Computed values

1. Cd6Se5Te (space group R3): PBE0@PBE calculated min. direct gap 2.203 eV
2. monoclinic AsBr3Ca2P2Si2 (space group Cm, No. 8): GGA-PBE formation energy per atom -0.70 eV atom⁻¹
3. tetragonal BaS2 (space group I4/mmm, No. 139): MACE-MPA-0+D3(BJ) (machine-learned potential) (remark: doubtful: it relaxed to a cell whose proportions differ from the given one's by over 8%; without LO-TO splitting) highest phonon wavenumber at q = 0 (without LO–TO splitting) 517 cm⁻¹ [experiment: BaS2 (C2/c): highest zone-centre phonon 474 cm⁻¹ (nanostructure, Raman)]
4. akimotoite (MgSiO3) (space group R-3), +2% uniaxial strain along [0001]: rigid-ion Morse (force field) lowest Γ-point phonon frequency excluding acoustic modes (imaginary reported as negative) 183.0 cm⁻¹
5. MoSSe, sheet, +2% biaxial strain in its plane: HSE06@PBE (remark: doubtful) conduction band minimum below the vacuum level 3.59 eV
6. hexagonal-diamond Ge (space group P63/mmc), -0.75% uniaxial strain along [11-20]: GGA-PBEsol a-axis lattice constant 3.995 Å, unit-cell edge length c 6.594 Å, mass density 5.318 g/cc, nearest-neighbor distance averaged over all atoms 2.445 Å, d_min(Ge–first shell) 2.445 Å, longest Ge bond length in the first coordination shell 2.465 Å [experiment: Ge (P63/mmc): a = 3.986, c = 6.577 Å (nanostructure, synchrotron X-ray diffraction); unstrained Ge (diamond cubic, Fd-3m): density 5.323 g/cm³ (293 K)]
7. monoclinic Ir2O7Sr3 (space group C2/m, No. 12): GGA-PBE (remark: doubtful: it includes the strain energy of another functional's geometry) formation energy per atom -1.74 eV atom⁻¹
8. tetragonal IrO2 (space group P4_2/mnm, No. 136), -2% uniaxial strain along [001]: r²SCAN mean transverse strain ε_trans 0.723 %
9. rhombohedral Cu2Li7N3 (space group R-3m, No. 166): HSE calculated band gap 1.18 eV
10. Hf2SSe3 (space group P-3m1), P-3m1 order with 25% unlike pairs: PBE+D3(BJ) B0 39 GPa
11. cubic GaO6OsSr2 (space group Fm-3m, No. 225): LDA (remark: not the ground state) net spin moment 0.15 μB/atom
12. monoclinic Al2LiNaO4 (space group Pc, No. 7), +2% biaxial strain in the (100) plane: GGA-PBE V/N 12.0 Å³ per atom